At the HSE06@PBE level, low cristobalite (silicon(IV) oxide) shows a computed minimum direct energy gap of 7.326 eV. In the lab, SiO2 (P42/mnm) shows an optical gap of 8.75 eV (single crystal, 290 K, optical absorption threshold).

At the PBE+D3 level, an isolated sheet of monoclinic ordered Cd0.5Hg0.5Cl2 (space group C2/m, no. 12) (1 layer thick) shows an ionization energy of 7.7 eV.

At the PBE level, V(Zn)^× (site 6 of 6) in trigonal ordered ZnS0.5Se0.5 (space group P3m1, no. 156) (36-atom simulation cell, with respect to the elemental phases) shows a formation enthalpy of 3.1 eV.

According to PBEsol, a (11-20) slab of trigonal CHfNW (space group P3m1, no. 156) (4.5-Å-thick slab) has a γ_surf of 3.1 J m-2.

At the MACE-MPA-0 (machine-learned potential) level, a (110) slab of tetragonal Au2Ti (space group I4/mmm, no. 139) (4.8-Å-thick slab) shows a γ_surf of 1.0 J m-2.

According to r2SCAN, V(In)^× (site 2 of 2) in triclinic As7Ga5In2 (space group P1, no. 1) (28-atom supercell) (remark: doubtful) has a total spin moment ms of the cell of 0.186 Bohr magnetons and a largest on-site spin moment of 0.018 Bohr magnetons.

According to PBEsol, a (110) slab of tetragonal Pb4Se5Sn (space group I4/mmm, no. 139) (6.1-Å-thick slab) has an average nearest-neighbor distance of 2.766 Å, a slab thickness between the outermost nuclei of 2.826 Å and a shortest interatomic distance d_min of 2.679 Å.

According to r2SCAN, the (001) surface of Hf2TaC3 (space group Immm) (14.5 Å film) has an E_vac − EF of 3.2 eV.

At the PBE level, a (10-10) slab of MgZn2-type Re2Y (14.1-Å-thick slab) shows a density of states within about 0.2 eV of the Fermi energy of 0.757 states/eV per atom.

According to MACE-MPA-0 (machine-learned potential), rhombohedral ordered Al1.5In0.5S3 (space group R3, no. 146) has a GH of 38.28 GPa, a Hill Young's modulus EH of 100.7 GPa, a highest Γ-point phonon frequency of the simulation cell of 352.2 1/cm, a ΔE_mix vs. R-3c Al2S3 and R-3c In2S3 of 19.50 meV atom⁻¹, a ν (Hill average) of 0.315 and a polycrystalline longitudinal sound velocity of 6.415 km/s.

At the PBE level, zinc-blende cadmium(II) selenide shows a polycrystalline longitudinal sound velocity of 3.494 km/s, a polycrystalline transverse sound velocity of 1.674 km/s and a Debye temperature ΘD from the average sound velocity of 180.7 K. When CdSe (P63mc) is measured, the longitudinal speed of sound is 3.63 km/s and the Debye temperature is 181 K. When CdSe (hexagonal, class 6mm, P63mc) is measured, the transverse speed of sound is 1540 m/s, or 1.54 km/s (piezoelectrically stiffened shear mode v4D).

According to r²SCAN+D3(BJ), orthorhombic ordered In0.75Ga0.25Sb0.5P0.5 (space group Amm2, no. 38) has a polycrystalline longitudinal sound velocity of 4.287 km/s, a polycrystalline transverse sound velocity of 2.339 km/s and a Debye temperature ΘD from the average sound velocity of 255.2 K.